Computed values

## InNi2Sn3 in P4_2/mcm, #132
BEEF-vdW results
remark: doubtful: it includes the strain energy of another functional's geometry
formation energy: -0.13 eV per atom

## Al2B4Nb in Immm, #71
r2SCAN meta-GGA results
formation energy: -0.26 eV per atom

## ErF8Li2Yb in I-4, #82
SevenNet-0 (machine-learned potential) results
formation energy: -3.39 eV per atom

## C6H8Al2O4 in P-1
TM results
remark: doubtful: it includes the strain energy of another functional's geometry
formation energy: -0.75 eV per atom

## Au4BiIn2Sb in Fmmm, #69
r2SCAN meta-GGA results
remark: doubtful: it relaxed to a cell whose proportions differ from the given one's by over 8%
formation energy: -0.12 eV per atom

## SSn2 in P6_3/mmc, #194
HSE06 hybrid DFT results
formation energy: -0.03 eV per atom

## AlFe5 in C2/m, #12, spin-polarized, FM
DFT-LDA results
remark: doubtful: it includes the strain energy of another functional's geometry
formation energy: -0.14 eV per atom

## PdAuGa2 in P4/mmm
r2SCAN meta-GGA results
formation energy: -0.28 eV per atom

## CuGeSn2Sr in I4mm, #107
r2SCAN meta-GGA results
formation energy: -0.33 eV per atom

## CsKAs3 in Fmmm
MS-PBEl results
remark: doubtful: it includes the strain energy of another functional's geometry
formation energy: -0.46 eV per atom

## IrLaPSi in P4/nmm, #129
TM results
formation energy: -1.21 eV per atom

## Cd2Hg5S4Se3 in R3m
r2SCAN meta-GGA results
formation energy: -0.36 eV per atom

## As2Sn2Te5 in P-3m1, #164
r²SCAN+rVV10 results
formation energy: -0.10 eV per atom

## In6Rh4Sc3Ti3 in Amm2, #38
DFT (PBEsol) results
formation energy: -0.59 eV per atom

## CaIrO3-type alumina in Cmcm, #63
r2SCAN meta-GGA results
formation energy: -3.08 eV per atom
experiment: Al2O3 (rhombohedral, R-3c): formation enthalpy -1675.7 kJ/mol (298 K)

## Mo3Nb4W in I4/mmm, #139, I4/mmm site ordering, fraction of unlike pairs = 42%
OFR2 results
remark: doubtful: it includes the strain energy of another functional's geometry
formation energy: -0.11 eV per atom

## CrHfPt6 in P4/mmm, #123
r²SCAN-L results
formation energy: -0.66 eV per atom

## Al4Sb3Se in Cmmm, #65
AM05 results
remark: doubtful: it includes the strain energy of another functional's geometry
formation energy: -0.09 eV per atom

## Na2O4RbTc in I-4, #82
r2SCAN meta-GGA results
remark: doubtful: two programs disagree under PBEsol
formation energy: -1.71 eV per atom

## Heusler AlCo2Ti in Fm-3m, #225
TM results
formation energy: -0.64 eV per atom
experiment: formation enthalpy -220 kJ/mol (powder, 298 K, high-temperature direct synthesis calorimetry)

## Sc4Pd5In in P4/mmm
SevenNet-l3i5 (machine-learned potential) results
formation energy: -0.85 eV per atom

## Mo2Se8TaW in P-6m2, #187
r2SCAN meta-GGA results
remark: doubtful: it includes the strain energy of another functional's geometry
formation energy: -0.74 eV per atom

## IrAu7 in Fm-3m
SevenNet-l3i5 (machine-learned potential) results
formation energy: 0.19 eV per atom

## MnCr2Co3 in C2/m
r2SCAN meta-GGA results
remark: doubtful: a missing or small moment may come from starting with too little spin, or none
formation energy: 0.33 eV per atom